First-principles data

| Formula | Space group | Theory | Result | experiment |
|---|---|---|---|---|
| NbAs | No. 109 | r²SCAN | single-crystal elastic constant C44 90.15 GPa; Poisson's ratio (Voigt–Reuss–Hill average) 0.267; vL (polycrystal) 6.131 km/s; polycrystalline shear wave velocity 3.459 km/s; Debye temperature derived from elastic moduli 440.5 K | Debye temperature 450 K (Weyl semimetal phase, single crystal, calorimetric, thermal relaxation calorimetry) |
| In2K2IBr5 | No. 1 | GGA-PBEsol | modulus of rigidity (Hill average) 5.14 GPa; Hill-averaged Young's modulus 13.93 GPa; Poisson's ratio (Voigt–Reuss–Hill average) 0.354; vL (polycrystal) 2.447 km/s; polycrystalline shear wave velocity 1.162 km/s | - |